Computed values

- Cd2Sn2Se3Te (P4mm), on the lattice of Pb2Sn2Se3Te: r2SCAN DOS near EF (about ±0.2 eV) 0.077 states/eV per atom
- CoPd (R-3m), at 12 GPa: r2SCAN DOS near EF (about ±0.2 eV) 0.914 states/eV per atom, mean magnitude of the group velocity on the Fermi surface 4.153 10⁵ m/s, spin polarization around the Fermi energy -73.32 %, largest atomic spin magnetic moment 2.068 Bohr magnetons; vs lab value: CoPd (phase not stated) at ambient pressure: ordered moment = 2 μB (for Co, neutron diffraction)
- Hf6IrCo (I4/mmm): r2SCAN DOS near EF (about ±0.2 eV) 1.048 states/eV per atom, largest atomic spin magnetic moment 0.001 Bohr magnetons
- Pb2RuTaO6 (P4/mmm): r2SCAN+SOC DOS near EF (about ±0.2 eV) 0.214 states/eV per atom, largest atomic spin magnetic moment 0.769 Bohr magnetons, maximum magnitude of the site-projected orbital moment 0.033 Bohr magnetons
- HfZrPtCo (F-43m): HSE06 DOS near EF (about ±0.2 eV) 0.674 states/eV per atom, spin polarization around the Fermi energy -5.11 %, Voigt–Reuss–Hill shear modulus 59.47 GPa, E_Hill 158.7 GPa, second-order elastic constant C11 229.3 GPa, second-order elastic constant C12 125.1 GPa
- Rh2Ni (C2/m), on the lattice of Co2Ni: PBEsol DOS near EF (about ±0.2 eV) 1.475 states/eV per atom, spin polarization around the Fermi energy -1.84 %, largest atomic spin magnetic moment 0.096 Bohr magnetons
- fcc Ir (Fm-3m): PBEsol DOS near EF (about ±0.2 eV) 0.924 states/eV per atom, mean magnitude of the group velocity on the Fermi surface 7.817 10⁵ m/s, Voigt–Reuss–Hill shear modulus 243.8 GPa, E_Hill 605.2 GPa, second-order elastic constant C11 648.7 GPa, second-order elastic constant C12 259.8 GPa; vs lab value: shear modulus = 210 GPa (fcc), Young's modulus = 515 GPa (fcc), C11 = 580 GPa (single crystal, 300 K), C12 = 252 GPa (0 K)
- Ti4AlC2O (P-6m2), on the lattice of Ti4GaC2O: OFR2 DOS near EF (about ±0.2 eV) 0.374 states/eV per atom
- Sr3Zn4Si2 (C2/m): optB88-vdW DOS near EF (about ±0.2 eV) 0.484 states/eV per atom
- Sn3Te4 (C2/m), at 4.5 GPa: optB88-vdW DOS near EF (about ±0.2 eV) 0.322 states/eV per atom
- La3In2Ga (P-3m1): HISS+SOC DOS near EF (about ±0.2 eV) 0.325 states/eV per atom
- Hf4BP3 (Pm-3m), at 1.5 GPa: PBEsol+SOC DOS near EF (about ±0.2 eV) 0.367 states/eV per atom
- Tl2AsBi (I-42d), +2.4% biaxial strain in the (110) plane, other dimensions held: r2SCAN DOS near EF (about ±0.2 eV) 0.156 states/eV per atom, mean in-plane normal stress in the tension-positive convention 1.808 GPa
- Sn2PtTe6 (P-3m1): rev-vdW-DF2 DOS near EF (about ±0.2 eV) 0.535 states/eV per atom
- Ta2V3W (R-3m), +2% biaxial strain in the (11-20) plane: LDA (VWN) (remark: doubtful: the average over energy may be far from the value at the Fermi level itself, and can even change the other way) DOS near EF (about ±0.2 eV) 0.577 states/eV per atom
- Y4PAsSb2 (P2/m): vdW-DF-C09 DOS near EF (about ±0.2 eV) 0.151 states/eV per atom